First-principles data

Q: What does r2SCAN give for wolframite-type MgWO4?
A: The isotropic shear modulus is 69.0 GPa, the E_iso is 180 GPa, the aggregate Poisson's ratio is 0.304, the second-order elastic constant C11 is 235 GPa, the second-order elastic constant C12 is 105 GPa and the second-order elastic constant C13 is 105 GPa.

Task: estimate the r2SCAN+D4 result for rock-salt YbS.
Answer: isotropic shear modulus 57.2 GPa, E_iso 135 GPa, aggregate Poisson's ratio 0.178, second-order elastic constant C11 187 GPa, second-order elastic constant C12 11.1 GPa and second-order elastic constant C13 11.1 GPa

Task: estimate the r2SCANh result for cubic CsPbCl3 (Pm-3m, #221).
Answer: isotropic shear modulus 10.5 GPa, E_iso 27.6 GPa, aggregate Poisson's ratio 0.313, second-order elastic constant C11 57.2 GPa, second-order elastic constant C12 8.4 GPa and second-order elastic constant C13 8.4 GPa
Experimentally, CsPbCl3 (Pm-3m) has a shear modulus of 5.67 GPa (cubic perovskite, single crystal, 323 K, isotropic Hill average from single-crystal elastic constants, ultrasonic pulse) and a Poisson's ratio of 0.373 (cubic perovskite, single crystal, 323 K, isotropic Hill average from single-crystal elastic constants, ultrasonic pulse).

Q: What does BEEF-vdW give for rhombohedral PrAlO3?
A: The isotropic shear modulus is 118 GPa, the E_iso is 292 GPa, the aggregate Poisson's ratio is 0.235, the second-order elastic constant C11 is 348 GPa, the second-order elastic constant C12 is 116 GPa and the second-order elastic constant C13 is 84.0 GPa.

Q: What does r2SCANh give for Sr2Co2O5 (Ima2)?
A: The isotropic shear modulus is 52.6 GPa, the E_iso is 137 GPa, the aggregate Poisson's ratio is 0.299, the second-order elastic constant C11 is 167 GPa, the second-order elastic constant C12 is 91.6 GPa and the second-order elastic constant C13 is 75.6 GPa.

Q: What does B3LYP give for W (Im-3m)?
A: The isotropic shear modulus is 157 GPa, the E_iso is 403 GPa, the aggregate Poisson's ratio is 0.283, the second-order elastic constant C11 is 537 GPa, the second-order elastic constant C12 is 195 GPa and the second-order elastic constant C13 is 195 GPa.
Measurements on it find a shear modulus of 160.6 GPa (293 K), a Young's modulus of 407 GPa (bcc, 293 K), a Poisson's ratio of 0.28 (bcc), a C11 of 501 GPa (cubic, single crystal, 293 K) and a C12 of 198 GPa (bcc, single crystal, 298 K).

Task: estimate the rVV10 result for CsCl-type TiNi.
Answer: isotropic shear modulus 29.4 GPa, E_iso 83.1 GPa, aggregate Poisson's ratio 0.414, second-order elastic constant C11 180 GPa, second-order elastic constant C12 153 GPa and second-order elastic constant C13 153 GPa
Experimentally, TiNi (Pm-3m) has a Young's modulus of 83 GPa (austenite, approximate), a Poisson's ratio of 0.33 (austenite, typical value for wire), a C11 of 180 GPa (B2) and a C12 of 150 GPa (B2). Experimentally, TiNi (phase not stated) has a shear modulus of 27 GPa (parent (austenite) phase).

Q: What does PBEsol give for Na3Li(SO4)2·6H2O (R3c, #161)?
A: The isotropic shear modulus is 15.7 GPa, the E_iso is 40.6 GPa, the aggregate Poisson's ratio is 0.289, the second-order elastic constant C11 is 55.9 GPa, the second-order elastic constant C12 is 22.6 GPa and the second-order elastic constant C13 is 19.5 GPa.

Q: What does PBE+D3 give for FeGe(OH)6 (P1, #1) (remark: D3 may have made this false)?
A: The isotropic shear modulus is 51.1 GPa, the E_iso is 128 GPa and the aggregate Poisson's ratio is 0.250.

Task: estimate the OFR2 result for Ge.
Answer: isotropic shear modulus 54.6 GPa, E_iso 127 GPa, aggregate Poisson's ratio 0.163, second-order elastic constant C11 117 GPa, second-order elastic constant C12 35.8 GPa and second-order elastic constant C13 35.8 GPa
As measured, it has a shear modulus of 54.8 GPa, a Young's modulus of 133 GPa (polycrystal, 298 K), a Poisson's ratio of 0.278 (close to -s12/s11, cube-axis value), a C11 of 128.4 GPa (single crystal, 298 K, adiabatic) and a C12 of 47.9 GPa (diamond, single crystal).

Q: What does rev-vdW-DF2 give for α-NiS (P63/mmc, #194)?
A: The isotropic shear modulus is 18.8 GPa, the E_iso is 53.9 GPa, the aggregate Poisson's ratio is 0.437, the second-order elastic constant C11 is 182 GPa, the second-order elastic constant C12 is 144 GPa and the second-order elastic constant C13 is 104 GPa.

Q: What does LAK give for C15 NbCr2?
A: The isotropic shear modulus is 80.9 GPa, the E_iso is 196 GPa, the aggregate Poisson's ratio is 0.208, the second-order elastic constant C11 is 220 GPa, the second-order elastic constant C12 is 57.5 GPa and the second-order elastic constant C13 is 57.5 GPa.
When NbCr2 (Fd-3m) is measured, the shear modulus is 79.6 GPa (experiment quoted from Chu et al. 1995), the Young's modulus is 220 GPa (Laves, 298 K, approximate value) and the Poisson's ratio is 0.32 (experiment quoted from Thoma et al. 1997).

Q: What does PBE give for PbFeO(BO3) (Pnma, #62)?
A: The isotropic shear modulus is 25.4 GPa, the E_iso is 64.4 GPa, the aggregate Poisson's ratio is 0.268, the second-order elastic constant C11 is 37.5 GPa, the second-order elastic constant C12 is 27.0 GPa and the second-order elastic constant C13 is 51.9 GPa.

Q: What does r2SCANh give for chalcopyrite CuGaS2 (I-42d)?
A: The isotropic shear modulus is 39.5 GPa, the E_iso is 103 GPa, the aggregate Poisson's ratio is 0.300, the second-order elastic constant C11 is 117 GPa, the second-order elastic constant C12 is 68.1 GPa and the second-order elastic constant C13 is 70.4 GPa.

Q: What does HSE06 give for rock-salt KBr?
A: The isotropic shear modulus is 7.97 GPa, the E_iso is 20.2 GPa, the aggregate Poisson's ratio is 0.265, the second-order elastic constant C11 is 32.7 GPa, the second-order elastic constant C12 is 5.1 GPa and the second-order elastic constant C13 is 5.1 GPa.
In the lab, KBr (Fm-3m) shows a shear modulus of 7.9 GPa, a Young's modulus of 26.9 GPa (cubic, single crystal), a Poisson's ratio of 0.276 (rock salt, single crystal, 300 K, Hill average of single-crystal constants, ultrasonic pulse), a C11 of 34.6 GPa (adiabatic) and a C12 of 5.8 GPa (cubic, single crystal, 298 K).

Q: What does r2SCANh give for α-Sr3(PO4)2?
A: The isotropic shear modulus is 50.5 GPa, the E_iso is 129 GPa, the aggregate Poisson's ratio is 0.280, the second-order elastic constant C11 is 162 GPa, the second-order elastic constant C12 is 66.8 GPa and the second-order elastic constant C13 is 56.0 GPa.

Q: What does r2SCAN+D4 give for CsCl-type LaAg?
A: The isotropic shear modulus is 18.3 GPa, the E_iso is 49.6 GPa, the aggregate Poisson's ratio is 0.354, the second-order elastic constant C11 is 73.9 GPa, the second-order elastic constant C12 is 48.0 GPa and the second-order elastic constant C13 is 48.0 GPa.
When it is measured, the C11 is 60.3 GPa (270 K, elastic constant measurement) and the C12 is 43.2 GPa (270 K, elastic constant measurement).

Task: estimate the rVV10 result for NaSi3BO8 (P-1).
Answer: isotropic shear modulus 47.6 GPa, E_iso 118 GPa, aggregate Poisson's ratio 0.242, second-order elastic constant C11 213 GPa, second-order elastic constant C12 16.3 GPa and second-order elastic constant C13 50.5 GPa

Task: estimate the LAK result for C54 TiSi2.
Answer: isotropic shear modulus 124 GPa, E_iso 294 GPa, aggregate Poisson's ratio 0.184, second-order elastic constant C11 350 GPa, second-order elastic constant C12 25.8 GPa and second-order elastic constant C13 87.6 GPa
Measurements on it find a shear modulus of 115 GPa, a Young's modulus of 270 GPa (orthorhombic) and a Poisson's ratio of 0.24.

Task: estimate the r2SCAN result for C15 LaAl2.
Answer: isotropic shear modulus 48.9 GPa, E_iso 119 GPa, aggregate Poisson's ratio 0.220, second-order elastic constant C11 149 GPa, second-order elastic constant C12 32.1 GPa and second-order elastic constant C13 32.1 GPa
When it is measured, the C11 is 144 GPa.

Task: estimate the HSE06 result for karrooite (MgTi2O5) (Cmcm).
Answer: isotropic shear modulus 81.8 GPa, E_iso 213 GPa, aggregate Poisson's ratio 0.305, second-order elastic constant C11 337 GPa, second-order elastic constant C12 160 GPa and second-order elastic constant C13 116 GPa
Experimentally, MgTi2O5 (Cmcm) has a Young's modulus of 250 GPa (298 K).

Task: estimate the optB88-vdW result for delafossite AgGaO2 (R-3m, #166).
Answer: isotropic shear modulus 46.6 GPa, E_iso 126 GPa, aggregate Poisson's ratio 0.353, second-order elastic constant C11 231 GPa, second-order elastic constant C12 83.6 GPa and second-order elastic constant C13 72.2 GPa

Task: estimate the r2SCAN result for SmAlO3 (Pnma, #62).
Answer: isotropic shear modulus 126 GPa, E_iso 312 GPa, aggregate Poisson's ratio 0.241, second-order elastic constant C11 322 GPa, second-order elastic constant C12 108 GPa and second-order elastic constant C13 114 GPa
As measured, it has a shear modulus of 123 GPa (perovskite, isotropic aggregate value).

Task: estimate the PBE+U result for spinel ZnCr2S4 (Fd-3m).
Answer: isotropic shear modulus 41.0 GPa, E_iso 106 GPa, aggregate Poisson's ratio 0.289, second-order elastic constant C11 127 GPa, second-order elastic constant C12 61.6 GPa and second-order elastic constant C13 61.6 GPa